Computed values

Measurements on GaTe0.5Se0.5 (alloy, monoclinic, C2/m) find a band gap of 1.8 eV (nanostructure, photoluminescence). GW (G0W0 from PBE) predicts that rhombohedral Ga₂TeSe (R3m) has a calculated band gap of 0.80 eV. GGA-PBEsol predicts that monoclinic V₂CrTa₃C₆ (C2/m) (+2.4% biaxial strain in the (100) plane) has a net moment of 0.13 μB per atom. HSE06@PBE gives trigonal LuF₃ (P3̄c1) (+2.4% uniaxial strain along [0001]) a calculated smallest direct gap of 10.68 eV. GW (G0W0 from LDA) gives trigonal CaMg₂Sb₂ (P3̄m1) (+0.5% uniaxial strain along [11-20]) a calculated smallest direct gap of 1.906 eV. mBJ gives RbBiZr2O6 (P4/mmm) a calculated band gap of 3.14 eV. r²SCAN predicts that tetragonal ScTaO₄ (P4̄m2) (remark: doubtful) has a mean electron mass of 0.72 electron masses. r2SCAN+D3(BJ) gives 2H-SnS₂ (-2.4% biaxial strain in the (0001) plane) an energy relative to the unstrained cell of 14.65 meV/atom and a mean in-plane stress, positive in tension of -4.352 GPa. r2SCAN+D3(BJ)-ATM gives rhombohedral perovskite KNbO₃ (started as R3c) an energy relative to the R3m structure of 0.00 meV/atom. PBEsol+SOC gives hexagonal TaNbN₂ (P6̄m2) a calculated band gap of 0.00 eV. Experimentally, Ba2Fe2OS2F2 (I4/mmm) has a = 4.124, c = 19.088 Å (diffraction). GGA-PBEsol gives tetragonal Ba₂Fe₂OS₂F₂ (I4/mmm) a lattice constant a of 4.045 Å, a lattice constant c of 19.10 Å, a density of 5.362 g/cm³, a mean distance to the nearest neighbour of 2.402 Å, a shortest distance from S to its first shell of neighbours of 2.575 Å and a longest distance from S to its first shell of neighbours of 2.575 Å. GGA-PBEsol predicts that rhombohedral Ga₂ScAlO₆ (R3̄) has an energy of formation of -2.59 eV per atom. Experiment gives Nb (Im-3m) a volume of 18.56 Å³/atom (diffraction). optB88-vdW predicts that fcc Nb has a volume of 18.8 Å³ per atom. r²SCAN predicts that orthorhombic MgZn₃O₄ (Amm2) (-0.8% uniaxial strain along [010]) has a volume of 11.8 Å³ per atom. Experimentally, ScN (Fm-3m) has a volume of 10.94 Å³/atom (diffraction). r²SCAN predicts that h-ScN (P63/mmc) has a volume of 13.5 Å³ per atom. When Sn3N4 (γ, spinel, Fd-3m) is measured, the density is 7.42 g/cm³. GGA-PBEsol predicts that β-Sn3N4 (P63/m) has a lattice constant a of 8.831 Å, a lattice constant c of 3.435 Å, a density of 5.899 g/cm³, a mean distance to the nearest neighbour of 2.030 Å and a shortest distance from Sn to another atom of 2.024 Å. Measurements on InTe (I4/mcm) find a band gap of 0.22 eV (polycrystal, optical absorption). revPBE predicts that cubic InTe (F4̄3m) has a calculated band gap of 0.00 eV.